Computed values

* K2LiScSb2 [P-4m2]: PBE0 volume 31.7 Å³/atom
* PtGaAl [Cmce]: r²SCAN volume 16.8 Å³/atom
* monoclinic CsWCl6 [C2/c]: GGA-PBE volume 32.6 Å³/atom; vs experiment: volume 28.68 Å³/atom (diffraction)
* rhombohedral Ni(ClO4)2 [R-3]: r²SCAN+rVV10 volume 12.3 Å³/atom
* MgV2H7 [I4/mmm], no spin: r²SCAN volume 6.1 Å³/atom
* brownmillerite Sr2MnAlO5: HSE06 volume 13.0 Å³/atom
* Mn4FeAl8 [Immm]: r²SCAN volume 13.8 Å³/atom
* trigonal LiH6AsO6 [P3]: r²SCAN+rVV10 volume 7.1 Å³/atom